DFT results

We ran rev-vdW-DF2 on Co₃SSe₂ (P4/nmm) and found that its formation energy is -0.3 eV per atom.
We ran PBE+D3(BJ) on Bi₂Te₂Se (R-3m) (under biaxial strain of -4.5% in the (0001) plane) (remark: without LO-TO splitting) and found that its highest zone-center phonon frequency is 162 cm⁻¹. When unstrained Bi2Te2Se (R-3m) is measured, the highest zone-centre phonon is 154.7 cm⁻¹ (4 K, Raman scattering).